Calculated properties

| Compound | Symmetry | Functional | Result | experiment |
|---|---|---|---|---|
| LiBa2GaO4 | P3_221, no. 154 | HSE06 | computed minimum vertical gap between the valence and conduction bands 5.04 eV | - |
| Nb3I7 | Cmce, no. 64 | HSE06 | computed minimum vertical gap between the valence and conduction bands 0.96 eV; computed band-gap energy (incl. SOC) 0.92 eV | - |
| MnUO4 | Pbcn, no. 60 | r2SCAN | computed minimum vertical gap between the valence and conduction bands 0.81 eV | - |
| Hf2Te7 | P2_1/m, no. 11 | r²SCAN+D4 | computed minimum vertical gap between the valence and conduction bands 0.26 eV | - |
| KSr2YTe4 | Cmmm, no. 65 | HSE06 | computed minimum vertical gap between the valence and conduction bands 2.19 eV; computed band-gap energy (incl. SOC) 1.92 eV | - |
| BaThAs2 | P63/mmc | r2SCAN | computed minimum vertical gap between the valence and conduction bands 0.83 eV | - |
| LiMgScTe3 | P6_322, no. 182 | HSE06 | computed minimum vertical gap between the valence and conduction bands 1.82 eV | - |
| Lu2Si2O7 | Fd-3m, no. 227 | HSE06 | computed minimum vertical gap between the valence and conduction bands 7.17 eV | Lu2Si2O7 (C2/m): optical gap 7.15 eV (10 K, exciton peak in synchrotron VUV luminescence excitation) |
| RbZn2VMoO8 | P-1 | HSE06 | computed minimum vertical gap between the valence and conduction bands 4.62 eV | - |
| TlBa2BiO6 | P2_1/c, no. 14 | HSE06 | computed minimum vertical gap between the valence and conduction bands 0.62 eV; computed band-gap energy (incl. SOC) 0.60 eV | - |
| AgZnGaTe3 | Cm | HSE06 | computed minimum vertical gap between the valence and conduction bands 0.98 eV; computed band-gap energy (incl. SOC) 0.83 eV | - |
| ordered Hf0.5Ti0.5O2 | I4_1/amd, no. 141 | HSE06 | computed minimum vertical gap between the valence and conduction bands 5.30 eV; computed band-gap energy (incl. SOC) 5.30 eV | Hf0.5Ti0.5O2 (orthorhombic, Pbcn): optical gap 3.42 eV (nanostructure, nanocrystalline sputtered film, allowed indirect transition, optical transmission) |
| VSbO5 | P4_12_12, no. 92 | HSE06 | computed minimum vertical gap between the valence and conduction bands 3.61 eV; computed band-gap energy (incl. SOC) 3.61 eV | - |
| GeS | I41/acd | HSE06 | computed minimum vertical gap between the valence and conduction bands 1.70 eV | GeS (Pnma): smallest direct gap 1.6 eV (single crystal, room-temperature absorption) |
| ordered IrSb1.5As1.5 | R-3, no. 148 | HSE06 | computed minimum vertical gap between the valence and conduction bands 0.73 eV; computed band-gap energy (incl. SOC) 0.75 eV | - |
| MgBe2F6 | P43212 | HSE06 | computed minimum vertical gap between the valence and conduction bands 9.43 eV; volumetric mass density 1.97 g cm⁻³; energy relative to the most stable decomposition products 43 meV/atom | - |